{"compound": "Al", "measured": "band gap 0 eV (a metal, no gap)", "method": "DFT-PBE", "calculated VBM–CBM gap [eV]": 0.00}
{"compound": "BaTeI", "space_group": "C2/m", "method": "DFT-HSE06", "calculated VBM–CBM gap [eV]": 1.08}
{"compound": "Na4PbO4", "space_group": "P-1", "method": "DD-r2SCANH with spin-orbit coupling", "calculated VBM–CBM gap [eV]": 4.27}
{"compound": "K3VO4", "space_group": "P213", "method": "DFT-r2SCAN", "calculated VBM–CBM gap [eV]": 4.49}
{"compound": "CuMoSe2F", "space_group": "P-6m2", "method": "DFT-r2SCAN", "calculated VBM–CBM gap [eV]": 0.00}
{"compound": "ThTiSb", "space_group": "I4/mmm", "system": "no spin", "method": "r2SCAN+rVV10", "calculated VBM–CBM gap [eV]": 0.00}
{"compound": "AlOCl", "space_group": "Pmmn", "method": "r2SCAN+D4", "calculated VBM–CBM gap [eV]": 6.71}
{"compound": "Pr3ZnPO4", "space_group": "R-3m", "method": "DFT-HSE06", "remark": "4f levels left out", "calculated VBM–CBM gap [eV]": 2.14}
{"compound": "B2S2O9", "space_group": "C2", "method": "DD-r2SCANH", "calculated VBM–CBM gap [eV]": 11.67}
{"compound": "Ba2AuAl", "space_group": "P21/m", "method": "DFT-r2SCAN", "calculated VBM–CBM gap [eV]": 0.00}
{"compound": "AlTaO4", "space_group": "C2/m", "method": "DFT-HSE06", "calculated VBM–CBM gap [eV]": 5.78}
{"compound": "TlPb2Cl7", "space_group": "C2/m", "method": "DD-r2SCANH with spin-orbit coupling", "calculated VBM–CBM gap [eV]": 3.42}
{"compound": "Li2PtSb", "space_group": "F-43m", "method": "r2SCAN+rVV10", "calculated VBM–CBM gap [eV]": 0.00}
{"compound": "Sc4Sn3O12", "space_group": "P-1", "method": "DFT-HSE06", "calculated VBM–CBM gap [eV]": 4.78}
{"compound": "Be3N2", "space_group": "Ia-3", "measured": "Be3N2 (Ia-3): band gap 3.8 eV (film, ellipsometry)", "method": "DFT-HSE06", "calculated VBM–CBM gap [eV]": 4.57}
{"compound": "defect chalcopyrite CdAl2S4", "space_group": "I-4", "measured": "band gap 4.2 eV (tetragonal, approximate)", "method": "DFT-PBEsol", "calculated VBM–CBM gap [eV]": 2.82}
{"compound": "LaNiSbO6", "space_group": "P312", "method": "DFT-HSE06", "calculated VBM–CBM gap [eV]": 3.20}
{"compound": "Cs2YbCl4", "space_group": "I4/mmm", "method": "r2SCAN+rVV10", "calculated VBM–CBM gap [eV]": 0.70}
{"compound": "LuScAl2O6", "space_group": "Pmn21", "method": "GW (G0W0 from r2SCAN)", "calculated VBM–CBM gap [eV]": 7.93}
{"compound": "CsLiWO4", "space_group": "I-4", "method": "DFT-r2SCAN", "calculated VBM–CBM gap [eV]": 5.31}
{"compound": "fluorite NpO2", "measured": "NpO2 (Fm-3m): band gap 2.85 eV (film, 295 K, optical absorption)", "method": "DFT-HSE06", "calculated VBM–CBM gap [eV]": 2.68}
{"compound": "LuPS4", "space_group": "P-1", "method": "DFT-HSE06", "calculated VBM–CBM gap [eV]": 3.04}
{"compound": "MgSnI4", "space_group": "C2/m", "method": "HSE06+D3", "calculated VBM–CBM gap [eV]": 2.53}
{"compound": "ScAlO3 perovskite", "space_group": "Pnma", "method": "GW (G0W0 from r2SCAN)", "calculated VBM–CBM gap [eV]": 7.68}